First-principles data

PET-OMAD-S+D3(BJ) (machine-learned potential) gives O1-NiO2 [No. 164] (uniaxial strain ε = +0.8% along [1-100]) a volume of 9.7 Å³ per atom.

PBEsol gives ordered CdMnSe0.5Te1.5 [No. 156] a volume of 30.4 Å³ per atom.

PBEsol predicts that Fe3Si4 [No. 12] (nonmagnetic calculation) has a volume of 12.4 Å³ per atom.

SevenNet-0 (machine-learned potential) predicts that CoNiCu3 [No. 44] (at 5 gigapascals) has a volume of 11.1 Å³ per atom.

r²SCAN gives HfTiNbN3 [No. 156] a volume of 10.6 Å³ per atom.

PBEsol predicts that ordered Ba0.5Ca0.5ZrO3 [No. 38] has a volume of 14.3 Å³ per atom.

HISS gives Sr2PtAuGa12 [I4/mmm] (+3% biaxial strain in the (100) plane) a volume of 20.3 Å³ per atom.

HSE06 gives AgCuBi2O2Se2 [P-4m2] a volume of 18.2 Å³ per atom.

PET-OMat-S (machine-learned potential) predicts that Fe5Co2Ni [No. 139] has a volume of 11.5 Å³ per atom.

PBEsol predicts that NaBe2Zn2P3 [R-3m] (R-3m order with 100% unlike pairs) has a volume of 16.3 Å³ per atom.

PBEsol predicts that LaNiSn2 [No. 63] ((001) in-plane biaxial strain of +0.8%) has a volume of 23.1 Å³ per atom.

PBEsol predicts that Ge3SeTe2 [No. 59] (uniaxial strain ε = +2.4% along [100]) has a volume of 24.7 Å³ per atom.

HSE06 gives CsCl-type PdAl (uniaxial strain ε = -0.5% along [111]) a volume of 14.2 Å³ per atom.

rev-vdW-DF2 predicts that CdN3 [No. 14] (at 8 gigapascals) has a volume of 12.8 Å³ per atom.

r²SCAN gives Hf7AlC2N2 [Pmm2] a volume of 15.2 Å³ per atom.

PBEsol gives La5Pb4 [No. 12] a volume of 32.8 Å³ per atom.

r²SCAN gives Sr2IrPt3Al4 [No. 115] a volume of 19.4 Å³ per atom.

PBEsol gives Nb8V [I4/mmm] (-2.4% uniaxial strain along [001]) a volume of 16.9 Å³ per atom.

rSCAN predicts that NaBa2O6Br [No. 225] has a volume of 13.6 Å³ per atom.

HSE06 gives MnRu2Ga [No. 166] ((10-10) in-plane biaxial strain of -0.75%) a volume of 13.2 Å³ per atom.

OFR2 predicts that ZrPtAl [No. 189] (remark: doubtful: it relaxed to a cell whose proportions differ from the given one's by over 8%) has a volume of 17.5 Å³ per atom.

PBEsol gives ordered Mg0.5Cd0.25Zn0.25Te [No. 121] ((001) in-plane biaxial strain of +2%) a volume of 32.5 Å³ per atom.

HSE06 predicts that ScRhSnAl4 [P4/mmm] (-0.5% biaxial strain in the (100) plane) has a volume of 17.7 Å³ per atom.

r2SCAN+D3(BJ) gives SnF4 [No. 217] (remark: doubtful: two programs disagree under rev-vdW-DF2) a volume of 12.7 Å³ per atom. In the lab, SnF4 (I4/mmm) shows a volume of 13.01 Å³/atom (diffraction).